DFT results

Calculations on ordered InSe$_{0.75}$S$_{0.25}$ (space group P2/m) with PET-OMAD-S+D3(BJ) (machine-learned potential) yield an arithmetic mean of the Voigt and Reuss shear moduli of 17.39 GPa, a modulus of elasticity (Hill average) of 44.87 GPa and a Voigt-Reuss-Hill Poisson ratio ν$_{VRH}$ of 0.290. Calculations on iridium on the cobalt site in Heusler AlCo$_2$Nb (substitution level 1/16) with r²SCAN yield a near-Fermi-level density of states (DOS, window half-width ≈ 0.4 eV) of 0.223 states/eV per atom, a degree of spin polarisation around E$_F$ of 94.08 %, a net spin magnetic moment per cell of 16 Bohr magnetons and a largest on-site spin moment of 1.281 Bohr magnetons. With PBEsol+SOC, we obtain for K2UF6 (space group P-62m) (remark: doubtful: the moment doesn't fit the electron count, so bands are partly filled on this k-mesh) a largest on-site spin moment of 1.565 Bohr magnetons and a maximum on-site orbital magnetic moment (absolute value) of 2.898 Bohr magnetons. Calculations on TiAl$_4$GeO$_{10}$ (space group Amm2) with HSE06 yield a calculated largest E$_g$ near the Fermi energy of 5.072 eV and a calculated energy separation between the highest filled and lowest empty states of 5.072 eV. With sX-LDA, we obtain for the (100) surface of SnAg$_2$CaS$_4$ (space group I$\bar{4}$2m) (film 15.3 angstroms in thickness) an electron affinity (EA) of 4.48 eV. Calculations on cadmium on the lithium site (11-fold site) in CaLi$_4$Sb$_2$ (space group R$\bar{3}$m) (substitution level 1/28) with LDA yield a calculated largest E$_g$ near the Fermi energy of 0.479 eV and a calculated energy separation between the highest filled and lowest empty states of 0.000 eV. With r²SCAN, we obtain for a (110) film of ZrAu2Ga (about 9 Å thick, with Pd for the outermost Au) a calculated bandgap energy of 0.00 eV. With PBEsol, we obtain for platinum on the gold site in Al$_2$AuZr (space group P4/mmm) (substitution level 1/8) a substitution energy E$_{sub}$ of -0.79 eV. Calculations on TcRb$_2$Br$_2$I$_4$ (space group C2/m) with MACE-MPA-0 (machine-learned potential) yield a formation enthalpy of -1.02 eV/atom. Calculations on the (0001) surface of Mo$_2$Ti$_3$ (space group R$\bar{3}$m) (film 13.7 angstroms in thickness) with MACE-MPA-0 (machine-learned potential) yield a specific surface energy of 2.11 J/m². Calculations on ε-Ti$_2$N (space group P4$_2$/mnm) with revTPSS yield a near-Fermi-level density of states (DOS, window half-width ≈ 0.4 eV) of 0.499 states/eV per atom. Calculations on Cr$_2$W$_3$N$_5$ (space group P$\bar{6}$m2) with r²SCAN yield a lattice parameter along the a axis of 2.800 Å and a length of lattice vector c of 13.82 Å. With MACE-MPA-0 (machine-learned potential), we obtain for Fe$_4$MoV$_5$ (space group P4/mmm) a formation enthalpy of -0.11 eV/atom. With HSE06, we obtain for a sheet of PdSnSe4 an IP of 6.19 eV. Calculations on a neutral nitrogen vacancy (site 2 of 8) in ordered In$_{0.125}$Ga$_{0.5}$Al$_{0.375}$N (space group Cm) (32-site supercell) with HSE06 yield an average outward displacement of the defect's nearest neighbors of 0.001 Å and a maximum atomic displacement in the host lattice of 0.152 Å. Calculations on Ag$_3$AsO$_4$ (space group P$\bar{4}$3n) with vdW-DF3-opt1 yield an average volume per atom of 14.4 Å³/atom. When it is measured, the volume is 14.31 Å³/atom (diffraction). With rVV10, we obtain for a nanosheet of B$_2$S$_2$O$_9$ (space group C2) (layer count 3) a cleaving energy of 0.29 J/m². With r²SCAN, we obtain for Mg substituting for Ti in Ti2GaC MAX phase (space group P63/mmc) (1 in 16) a lattice parameter along the a axis of 3.074 Å, a length of lattice vector c of 13.41 Å, an average distance from the impurity site to the 3 nearest atoms of 2.255 Å and a lattice volume change on a per-atom basis of 0.772 %. With r²SCAN+D3(BJ), we obtain for a neutral aluminum vacancy in AlGaInAs$_3$ (space group P3m1) (24-site supercell, all Δμ = 0 relative to the elemental phases) (remark: doubtful: it includes the strain energy of another functional's geometry) a formation enthalpy of 4.15 eV. With LDA, we obtain for a nanosheet of HgTeSe$_2$ (space group C2/m) (thickness 1 layer) a cleaving energy of 0.54 J/m². With PBEsol, we obtain for Cr$_2$SrRb$_2$O$_8$ (space group R$\bar{3}$m) (remark: doubtful) a hole effective mass (harmonic mean over directions) of 2.758 m0. Calculations on the (10-10) surface of Rh7Ni2 (space group P-31m) (7.9 Å film) with PBEsol yield a work function φ of 4.67 eV. Calculations on ordered TiW$_{0.5}$Mo$_{0.5}$S$_4$ (space group Pmm2) with rVV10 yield a near-Fermi-level density of states (DOS, window half-width ≈ 0.4 eV) of 0.583 states/eV per atom. With r²SCAN, we obtain for ordered Zn$_{0.5}$Cd$_{0.5}$As$_2$ (space group F222) a lattice parameter along the a axis of 4.551 Å, a lattice constant b of 10.83 Å, a length of lattice vector c of 11.38 Å, a density ρ of 5.650 g/cm^3, an average nearest-neighbor distance of 2.501 Å and a mean bond length at the Cd site for 4-fold coordination of 2.738 Å. Calculations on silicon on the gallium site in GaNiPdMn (space group I$\bar{4}$m2) (12.5% Si-doped) with r²SCAN yield a near-Fermi-level density of states (DOS, window half-width ≈ 0.4 eV) of 0.390 states/eV per atom, a degree of spin polarisation around E$_F$ of -4.42 %, a net spin magnetic moment per cell of 36.12 Bohr magnetons and a largest on-site spin moment of 3.954 Bohr magnetons. Calculations on ZnCrZr$_2$ (space group P4/mmm) with r²SCAN+rVV10 yield a near-Fermi-level density of states (DOS, window half-width ≈ 0.4 eV) of 1.080 states/eV per atom. Calculations on the (001) surface of Mo$_2$WSi$_6$ (space group Fmmm) (film 6.8 angstroms in thickness) with HSE12+SOC yield a work function φ of 4.19 eV. Calculations on a neutral silver vacancy (site 4 of 5) in Sn$_3$InAg$_{12}$ (space group P4/mmm) (32-site supercell) with r²SCAN yield a near-Fermi-level density of states (DOS, window half-width ≈ 0.4 eV) of 0.322 states/eV per atom. With r²SCAN, we obtain for the (100) surface of In5GaSb6 (space group C2) (13.7 Å film) a specific surface energy of 0.45 J/m². Calculations on In$_3$Ni$_7$ (space group C2/m) with HSE06 yield a near-Fermi-level density of states (DOS, window half-width ≈ 0.2 eV) of 0.317 states/eV per atom. Calculations on zinc on the tin site in cubic SnBaO$_3$ (substitution level 1/8) with PBEsol yield a net spin magnetic moment per cell of 0.029 Bohr magnetons and a largest on-site spin moment of 0.002 Bohr magnetons. Calculations on a neutral aluminum vacancy in ordered Sc$_{0.25}$Ga$_{0.5}$Al$_{0.25}$N (space group Amm2) (32-site supercell) with TASK yield a net spin magnetic moment per cell of 3.006 Bohr magnetons and a largest on-site spin moment of 0.580 Bohr magnetons.